Task: estimate the HSE06 result for Co2NiCu3Sn6 (R-3) (at 8 GPa).
Answer: calculated band gap 0.00 eV

Q: What does HSE06 give for tetragonal ZnNi2V (P4/mmm, tetragonal) (same cell size and shape as VRu2Zn)?
A: The calculated band gap is 0.00 eV.

Task: estimate the PBEsol result for MgZn2Hg3S5Se (Cm).
Answer: calculated band gap 0.38 eV

Q: What does HSE06 give for trigonal Hf2ZrSSe5 (P3m1, trigonal)?
A: The calculated band gap is 1.08 eV.

Task: estimate the CAM-B3LYP result for trigonal Zn2Mg4S3Se3 (P3m1, trigonal) (same cell size and shape as Cd4Zn2S3Se3).
Answer: calculated band gap 5.62 eV

Task: estimate the PBEsol result for rhombohedral Ge6SiC (R3m, rhombohedral).
Answer: calculated band gap 0.00 eV

Task: estimate the HSE06 result for tetragonal Sn2Pb3SeTe4 (I4mm, tetragonal).
Answer: calculated band gap 0.50 eV

Q: What does DD-RSH-CAM give for rhombohedral YRbSeTe (R3m, rhombohedral)?
A: The calculated band gap is 2.54 eV.

Q: What does PBEsol give for Rb2AuAgS2 (C2/m)?
A: The calculated band gap is 1.53 eV.

Task: estimate the HISS result for Hf3MoSSe5Te2 (Pm).
Answer: calculated band gap 0.00 eV

Task: estimate the DD-RSH-CAM result for rhombohedral InLuB2O6 (R-3, rhombohedral).
Answer: calculated band gap 7.70 eV

Q: What does r2SCAN give for monoclinic Ga2In2AsSb2P (Pm, monoclinic)?
A: The calculated band gap is 0.00 eV.

Task: estimate the LDA result for rocksalt chromium monocarbide ((110)-plane biaxial strain: +1.6%).
Answer: calculated band gap 0.00 eV

Q: What does HSEsol give for Pt2Se3Te (P3m1)?
A: The calculated band gap is 0.00 eV.

Task: estimate the LAK result for hexagonal Ga5PtZr3 (P-62m, hexagonal).
Answer: calculated band gap 0.00 eV

Task: estimate the HISS result for InAl3Sb4 (Amm2).
Answer: calculated band gap 1.68 eV

Q: What does vdW-DF-cx give for orthorhombic W2Ta2CN3 (Pmm2, orthorhombic)?
A: The calculated band gap is 0.00 eV.

Task: estimate the HSE06 result for monoclinic Zn3SnSe2STe (Cm, monoclinic).
Answer: calculated band gap 1.52 eV

Task: estimate the HSE06 result for triclinic SnC2N2S2 (P-1, triclinic).
Answer: calculated band gap 3.16 eV
Experiment gives it an optical gap of 3.37 eV (powder, diffuse reflectance).

Q: What does HSE03 give for BiPTe2S (P2/m)?
A: The calculated band gap is 0.36 eV.

Task: estimate the DSH+SOC result for tetragonal cadmium sulfide (CdS) (P42/mnm, tetragonal).
Answer: calculated band gap 2.85 eV
Measurements on CdS (wurtzite, P63mc) find a band gap of 2.5 eV (bulk).

Q: What does HSE06 give for LiCuAl2O4 (R-3m) (2 + 2 superlattice)?
A: The calculated band gap is 3.28 eV.

Task: estimate the DD-r2SCANH result for orthorhombic ZnBeSeTe (Pmm2, orthorhombic).
Answer: calculated band gap 2.63 eV

Task: estimate the HSE06@PBE result for orthorhombic PtCs2S2 (Immm, orthorhombic).
Answer: calculated band gap 2.31 eV